Simulation summary

formula, symmetry, case, lab value, functional, remark, result
tetragonal Pb2FeNbO6, P4/mmm, -, "PbFe0.5Nb0.5O3 (alloy, rhombohedral perovskite, R3): ordered moment = 2.55 μB (polycrystal, for Fe, 4.2 K, neutron diffraction)", LAK, -, D(E) averaged from about 0.2 eV below to about 0.2 eV above E_F 0.060 states/eV per atom; spin polarisation in the vicinity of the Fermi level -23.92 %; largest single-site spin moment (m_max) 4.159 Bohr magnetons
cubic Ag2Cu3Se4, P-43m, +0.8% (001) biaxial strain, -, SevenNet-l3i5 (machine-learned potential), -, V/N 22.2 Å³/atom
tetragonal Hf2N, P42/mnm, +2.25% (001) biaxial strain, -, DFT (PBEsol), -, out-of-plane strain normal to (001) -1.101 %
tetragonal ordered In0.25Ga0.5Al0.25P, P-4m2, +3% uniaxial strain parallel to [001], -, DFT (PBEsol), -, V/N 21.7 Å³/atom
monoclinic ordered InTe0.375Se0.375S0.25, Pm, -, -, PBE+D3(BJ), -, E_f -0.41 eV atom⁻¹
rhombohedral TiTaCV, R3m, -, -, MACE-MPA-0 (machine-learned potential), -, second-order elastic constant C11 313.9 GPa; second-order elastic constant C12 139.9 GPa; second-order elastic constant C13 106.8 GPa; second-order elastic constant C33 282.9 GPa; second-order elastic constant C44 -11.79 GPa
CdTe, -, -, volume = 34.01 Å³/atom (diffraction), DFT (PBEsol), -, V/N 34.2 Å³/atom
MoOS, F-43m, +1.8% shear strain between [001] and [110], -, PET-OMat-S (machine-learned potential), -, E_strained − E_unstrained 0.599 meV/atom; shear stress τ 0.683 GPa
CdMgW2O8, P2, -, -, PET-OMat-S (machine-learned potential), without LO-TO splitting, highest optical phonon frequency at Γ 845 cm-1
AlTiTaO6, P42nm, -, -, RPBE, -, m_e* 1.45 mₑ
petedunnite (CaZnSi2O6), C2/c, +0.75% shear strain between [100] and [010], -, GLLB-SC, -, calculated E_g 7.36 eV
monoclinic PdRuNi2Ge2Si2, Pm, external pressure of 10 GPa, -, DFT (PBE), -, longest Ni bond length in the first coordination shell 2.458 Å; dilatation ΔV/V -5.465 %